Simulation summary

When PbTi3O7 in R-3m is calculated with HSE06, the ΔE_f is -2.75 eV/atom.

We ran r2SCAN on Be15AlC8 in F-43m (spin-orbit: if heavy) and found that its minimum over directions of the phonon-limited resistivity ρ at 300 K (r2SCAN, with SOC correction if any) is 5.65 μΩ·cm, its r2SCAN electrical resistivity anisotropy ratio (max/min, including any SOC correction) is 1.00, its Ziman resistivity ρ_e-ph at T = 77 K (r²SCAN plus SOC correction, if any) is 0.09 μΩ·cm, its temperature coefficient of resistivity (TCR) due to electron-phonon scattering at 300 K is 0.747 % per K, its Drude relaxation time at 300 K (r2SCAN, with any spin-orbit correction) is 46.1 fs and its unscreened free-carrier plasma energy (r2SCAN meta-GGA, any SOC correction included) is 4.33 eV.

We ran phonons at Γ and the response to a field (r2SCAN) on RbGaP2 in P21 (temperature: 900, bands: hse06, carriers: holes, doping: 19) and found that its static dielectric constant used in AMSET is 8.9 and its effective polar optical phonon energy ħω_po is 19 meV.

We ran HSEsol on NaCaBrCl4 in Pnma and found that its high-frequency dielectric constant ε_∞ is 2.80, its lowest Γ-point optical vibrational wavenumber is 18 1/cm and its ω_max(Γ) with LO–TO splitting is 333 1/cm.

We ran perturbation theory (r2SCAN) on ordered Ge1.5Si0.5Te3 in R3 (temperature: 600, bands: hse06, carriers: electrons, doping: 19) and found that its AMSET input high-frequency relative permittivity is 10.0.

We ran r2SCAN, of the electrons alone, at long wavelengths on LiSrAsO4 in P63 and found that its optical birefringence is 0.019 and its optical index n is 1.686.

When Ag2ZnSiO4 in Pc is calculated with an optimally tuned hybrid (PBE-based), the optimally tuned short-range exact-exchange fraction is 42.0 % and the ⟨r²⟩ − ⟨r⟩² of the Wannier function used for tuning is 0.73 Å².

We ran r2SCAN+U on Pb2TiVO6 in Ima2 and found that its theoretical density is 7.50 g/cc, its decomposition energy ΔE_d (compound minus competing phases) is 84 meV/atom and its density of states at the Fermi level is 0.01 per eV per atom.

When CsSi8H in P2/m is calculated with r2SCAN, the B_0 is 51 GPa.

When a (111) slab of NiCu3 in Pm-3m (non-spin-polarized) is calculated with r2SCAN, the work function φ is 4.89 eV.

We ran PBEsol on YBiCl6 in R3 and found that its ΔE_f is -1.70 eV/atom.

We ran r2SCAN on GaGe2Si2As in P3m1 (temperature: 300) and found that its lattice thermal conductivity along the most conductive direction at 300 K (BTE, r2SCAN) is 56.01 W/mK, its direction-averaged phonon thermal conductivity of the isotopically pure crystal at 300 K from the Boltzmann transport equation with r2SCAN is 59.57 W/mK, its four-phonon scattering rate of heat-carrying phonons normalized to their total rate at 300 K (Boltzmann equation, r2SCAN functional) is 9.0 %, its phonon mean free path at 50% cumulative lattice thermal conductivity at 300 K (BTE, r2SCAN) is 240.7 nm, its κ_ph,a (300 K, r2SCAN BTE) is 56.01 W/mK and its κ_lat,b (300 K, BTE, r2SCAN) is 56.01 W/mK.

When Ti6Be2BC6 in R-3m is calculated with PBEsol, the average volume per atom is 9.4 Å³ per atom.

When a (10-10) slab of LiGa3SnP4 in P3m1 is calculated with r2SCAN+rVV10 (remark: may be polar), the surface formation energy is 1.13 J/m^2.

When NbOF3 (niobium oxytrifluoride) in Cc is calculated with r2SCAN, the ΔE_f is -3.22 eV/atom.

When Ag2AuRhS4 in P2/m is calculated with HSE06, the ΔE_f is -0.30 eV/atom.

When ZnSb3O8 in Immm is calculated with r2SCAN, the theoretical density is 6.47 g/cc, the decomposition energy ΔE_d (compound minus competing phases) is 82 meV/atom, the cohesion energy is 4.15 eV/atom and the density of states at the Fermi level is 0.10 per eV per atom.

When a (11-20) slab of Cu2MgTe2 in R-3m is calculated with r2SCAN+rVV10, the ionization potential is 4.64 eV.

We ran HSE06 on Ca2LaTaO6 in P21 and found that its calculated energy band gap is 5.93 eV.

We ran r2SCAN+rVV10 on Hf4NbRhBi2 in I4/mcm and found that its calculated energy band gap is 0.00 eV.

We ran r2SCAN on rock-salt HgSe in Fm-3m and found that its shear modulus is 17 GPa and its elastic modulus (E) is 48 GPa. Experimentally, HgSe (F-43m) has a shear modulus of 14.8 GPa (isotropic average of measured elastic constants).

We ran HSE06+D3 on Bi2S3 in R-3m and found that its net magnetic moment μ is 0.00 μB/atom.

We ran HSE06 on CsGaTe2 in C2/c and found that its calculated minimum direct band gap is 2.28 eV.

When a (100) slab of HgGaAlGeAs4 in I-4 is calculated with r2SCAN, the surface formation energy is 0.63 J/m^2.

We ran r2SCAN+rVV10 on CsNaY3(O2)F9 in Amm2 and found that its calculated energy band gap is 4.16 eV.

We ran HSE06 on MgZnO2 in P-6m2 and found that its calculated minimum direct band gap is 3.82 eV. As measured, MgZnO2 (alloy, P63mc) has a band gap of 4.5 eV (film).

We ran r2SCAN on a (201) slab of AgScS2 in Pnma and found that its surface formation energy is 0.65 J/m^2.

We ran HSE06 on AgTaO3 (silver tantalate) in R-3c and found that its calculated energy band gap is 3.44 eV.

When HgV2O6 in Pbca is calculated with r2SCAN+D4, the shear modulus is 48 GPa and the elastic modulus (E) is 125 GPa.

We ran HSE06 on BeSiS3 in C2221 and found that its calculated energy band gap is 3.67 eV.

When ordered WSe1.5S0.5 in P-6m2 is calculated with HSE06, the calculated energy band gap is 0.92 eV.

We ran r2SCANh on ScNb3O6 in R-3c and found that its high-frequency dielectric constant ε_∞ is 8.86, its lowest Γ-point optical vibrational wavenumber is 86 1/cm and its ω_max(Γ) with LO–TO splitting is 737 1/cm.